Simulation summary

1. rhombohedral BiEr$_2$Te (space group #166), at 4.5 GPa: DFT (PBEsol) volume 28.0 Å³ per atom
2. rhombohedral SrBa$_4$Te$_5$ (space group #166), +1.2% uniaxial strain along [0001]: MS-PBEl volume 43.9 Å³ per atom
3. tetragonal Au$_2$Be (space group #139): HSE06 hybrid DFT volume 14.3 Å³ per atom
4. Ca2AuO2Br (space group R-3m), -1.5% biaxial strain in the (0001) plane: vdW-DF3-opt2 volume 19.2 Å³ per atom
5. monoclinic SnGe (space group #12): PET-OMat-S (machine-learned potential) volume 23.8 Å³ per atom
6. tetragonal InTlTe$_2$ (space group #140), at 4.5 GPa: WC volume 27.7 Å³ per atom; vs measured: InTlTe2 (I4/mcm) at ambient pressure: volume = 32.38 Å³/atom (diffraction)
7. cubic InCuPtSc (space group #216): MACE-MPA-0 (machine-learned potential) volume 17.4 Å³ per atom
8. Sn2SeTe (space group P4/nmm): DFT (PBEsol) volume 28.7 Å³ per atom
9. rhombohedral Bi$_2$PdBaO$_6$ (space group #146): r2SCAN meta-GGA volume 16.5 Å³ per atom
10. Cd5MgS4Te2 (space group Pmm2): r2SCAN meta-GGA volume 28.0 Å³ per atom
11. rhombohedral CaSrPBr (space group #160): r2SCAN meta-GGA volume 29.6 Å³ per atom
12. monoclinic Po$_3$TeCl$_4$ (space group #8): optPBE-vdW volume 32.7 Å³ per atom
13. NiCu2Sn4 (space group C2/m), +2% uniaxial strain along [001]: DFT-LDA volume 18.2 Å³ per atom
14. tetragonal Sn$_2$VTa (space group #107): HSE03 volume 20.6 Å³ per atom
15. V2Ni (space group Fmmm), -1% biaxial strain in the (010) plane: MEAM (force field) (remark: doubtful: it relaxed to a cell whose proportions differ from the given one's by over 8%) volume 12.6 Å³ per atom
16. trigonal Ga$_3$AlN$_2$As$_2$ (space group #156), at 4 GPa: r2SCAN+D3(BJ) volume 15.6 Å³ per atom
17. chalcopyrite SnZnN$_2$: M06-SX volume 13.3 Å³ per atom
18. tetragonal In$_3$CuP$_2$Te$_2$ (space group #115): PET-OMat-S+D3(BJ) (machine-learned potential) volume 27.6 Å³ per atom
19. delafossite InAgO$_2$, +1.6% biaxial strain in the (11-20) plane: DFT (PBEsol) volume 14.9 Å³ per atom; vs measured: unstrained InAgO2 (R-3m): volume = 14.63 Å³/atom (diffraction)
20. orthorhombic BaSi$_6$N$_8$O (space group #44): r2SCAN+rVV10+SOC volume 11.9 Å³ per atom
21. tetragonal Pd$_2$Ta$_3$ (space group #139), +2% biaxial strain in the (001) plane: r2SCAN-L volume 17.2 Å³ per atom
22. TiSnS4 (space group I-4): r2SCAN meta-GGA volume 27.0 Å³ per atom
23. trigonal Mg$_2$Cd$_4$STe$_5$ (space group #156): PET-OMat-S+D3(BJ) (machine-learned potential) volume 32.3 Å³ per atom
24. trigonal CuAg$_2$Pt$_3$ (space group #164), +2% uniaxial strain along [11-20]: r2SCAN meta-GGA volume 15.3 Å³ per atom